## Ti-Co-Zn-Al compound Ti2Co4ZnAl in P4/mmm
OFR2 results
density of states within about 0.2 eV of the Fermi level: 0.568 states/eV per atom

## Ca-Ir-Pb compound CaIrPb2 in Cmcm, (001) in-plane biaxial strain of +2%
HSEsol results
density of states within about 0.2 eV of the Fermi level: 0.403 states/eV per atom
energy relative to the unstrained cell: 5.016 meV/atom
mean in-plane stress, positive in tension: 1.826 GPa

## Ca-Ag-Ga compound CaAg2Ga3 in P6/mmm
r²SCAN results
density of states within about 0.2 eV of the Fermi level: 0.260 states/eV per atom

## IrCo2Cu2Al in Imm2, at 3 GPa
GGA-PBEsol results
density of states within about 0.2 eV of the Fermi level: 1.039 states/eV per atom
spin polarisation near the Fermi level: -45.96 %
largest spin moment on one atom: 1.201 μB

## Ti-Mo-Ni compound Ti2MoNi in Fm-3m
LAK results
density of states within about 0.2 eV of the Fermi level: 0.456 states/eV per atom
mean Fermi velocity: 3.547 10⁵ m/s

## Ga2Al2NSb3 in P3m1
r²SCAN results
density of states within about 0.2 eV of the Fermi level: 0.098 states/eV per atom

## TiNi2Pd in P4/mmm
HSE06 results
density of states within about 0.2 eV of the Fermi level: 0.304 states/eV per atom
mean Fermi velocity: 2.860 10⁵ m/s

## scandium manganese molybdenum oxide Sc2MnMoO6 in R3
LDA results
remark: doubtful: the run may have ended in a false, metastable or unconverged electronic or spin state
density of states within about 0.2 eV of the Fermi level: 0.763 states/eV per atom
spin polarisation near the Fermi level: 5.46 %
largest spin moment on one atom: 4.072 μB

## Cr-Cu compound CrCu3 in Pmmn, (001)-plane biaxial strain: +2%, cell clamped out of plane
r²SCAN results
density of states within about 0.2 eV of the Fermi level: 0.433 states/eV per atom
largest spin moment on one atom: 3.669 μB

## hafnium selenide Hf5Se4 in I4/m
vdW-DF2 results
remark: doubtful
density of states within about 0.2 eV of the Fermi level: 0.469 states/eV per atom

## Mg-Co-Ga compound Mg3Co4Ga in P4/mmm, constrained to the Mg3Rh4Ga lattice
LDA results
density of states within about 0.2 eV of the Fermi level: 1.434 states/eV per atom
spin polarisation near the Fermi level: -58.22 %
largest spin moment on one atom: 0.765 μB

## CaYSeS in R3m
LDA results
density of states within about 0.2 eV of the Fermi level: 0.330 states/eV per atom
mean Fermi velocity: 6.538 10⁵ m/s

## Mg3CoAu2 in P4/mmm
LDA results
density of states within about 0.2 eV of the Fermi level: 0.549 states/eV per atom

## Ta4InGa in C2/m
GGA-PBEsol results
density of states within about 0.2 eV of the Fermi level: 0.814 states/eV per atom

## chromium gallium carbide MAX phase
r²SCAN results
density of states within about 0.2 eV of the Fermi level: 0.722 states/eV per atom

## C15 ZrFe2 in Fd-3m
AM05 results
density of states within about 0.2 eV of the Fermi level: 0.859 states/eV per atom
spin polarisation near the Fermi level: -15.64 %
largest spin moment on one atom: 1.702 μB
experimental value: ordered moment 2.11 μB (for Fe, leaving out a diffuse negative magnetisation, at 4.2 K, by polarised neutron diffraction, on a single crystal)

## HfSTe in P3m1
MS-PBEl results
density of states within about 0.2 eV of the Fermi level: 0.179 states/eV per atom

## Y-Au-Cu compound Y2AuCu in Pmc2_1, constrained to the La2AuCu lattice
TM results
density of states within about 0.2 eV of the Fermi level: 0.916 states/eV per atom

## V-In compound V5In in Cmmm
N12 results
density of states within about 0.2 eV of the Fermi level: 0.882 states/eV per atom

## RuNiGe2Si2 in R-3m
GGA-PBEsol results
density of states within about 0.2 eV of the Fermi level: 0.393 states/eV per atom

## Au-Sn compound Au5Sn in P2/m
r²SCAN results
density of states within about 0.2 eV of the Fermi level: 0.307 states/eV per atom
shear modulus (Hill average): 12.75 GPa
Young's modulus (Hill average): 37.00 GPa
Poisson's ratio (Hill average): 0.451
longitudinal speed of sound in a polycrystal: 2.944 km/s
transverse speed of sound in a polycrystal: 0.877 km/s
experimental value: Au5Sn (R3): Young's modulus 76 GPa (nanoindentation); Au5Sn (R32): Poisson's ratio 0.4

## Sc-Co-Ga compound Sc2CoGa in P4/mmm
MS-B86bl results
density of states within about 0.2 eV of the Fermi level: 0.472 states/eV per atom
mean Fermi velocity: 4.420 10⁵ m/s
spin polarisation near the Fermi level: 15.74 %
largest spin moment on one atom: 1.386 μB

## Mn-Co compound MnCo7 in P-6m2
SCAN+rVV10 results
density of states within about 0.2 eV of the Fermi level: 0.891 states/eV per atom
spin polarisation near the Fermi level: -63.27 %
largest spin moment on one atom: 3.153 μB

## AlB2-type magnesium diboride in P6/mmm
HSE06 results
density of states within about 0.2 eV of the Fermi level: 0.184 states/eV per atom
mean Fermi velocity: 9.892 10⁵ m/s